| formula | symmetry | system | theory | remark | result | lab value |
|---|---|---|---|---|---|---|
| TaVIr2 | P4/mmm, #123 | - | PBE | - | formation energy -0.53 eV/atom | - |
| Zr5CN4 | C2/m | - | PBEsol | - | formation energy -1.79 eV/atom | - |
| NbReTe4 | P-6m2 | - | r2SCAN+rVV10 | - | density of states within about 0.2 eV of the Fermi level 0.757 states/eV per atom | - |
| Zn3InAlO6 | R3m, #160 | +2% isotropic strain within the (0001) plane | LDA | - | volume 11.4 Å³/atom | - |
| Fe2Ni3Ag3 | P4mm, #99 | - | LAK | doubtful | spin polarisation near the Fermi level -72.26 % | - |
| cubic Mg2Si | - | - | optB88-vdW | - | bulk modulus 58 GPa | bulk modulus = 55 GPa |
| Cd3SeTe2 | Imm2, #44 | - | PBEsol | - | lattice constant a 4.487 Å; lattice constant b 13.45 Å; lattice constant c 6.321 Å; density 5.844 g/cm³; mean distance to the nearest neighbour 2.690 Å; shortest distance from Se to its first shell of neighbours 2.634 Å | - |
| Pb2ZrTiO6 | I4mm, #107 | -2% isotropic strain within the (100) plane | PBEsol | - | energy relative to the unstrained cell 8.139 meV/atom; mean in-plane stress, positive in tension -4.805 GPa | - |
| Pd | - | - | SCAN | - | density of states within about 0.2 eV of the Fermi level 2.033 states/eV per atom; mean Fermi velocity 2.990 10⁵ m/s; shear modulus (Hill average) 42.83 GPa; Young's modulus (Hill average) 119.7 GPa; elastic constant C11 223.9 GPa; elastic constant C12 178.7 GPa | shear modulus = 46.1 GPa (fcc), Young's modulus = 117 GPa (99.5% purity), C11 = 227.1 GPa (single crystal, 300 K), C12 = 176.04 GPa (fcc, single crystal, 300 K, adiabatic) |
| RbCdCoF6 | Imma | - | r2SCAN | - | largest spin moment on one atom 3.200 μB | - |
| SiGe5N8 | Pm, #6 | -3% isotropic strain within the (010) plane | HSE06@PBE | - | theoretical band gap 4.36 eV | - |
| Ta | Im-3m, #229 | under 1.5 GPa | PBEsol | - | density of states within about 0.2 eV of the Fermi level 1.296 states/eV per atom; mean Fermi velocity 6.171 10⁵ m/s; melting point 3039 K | Ta (bcc, Im-3m) at ambient pressure: melting point = 3271 K |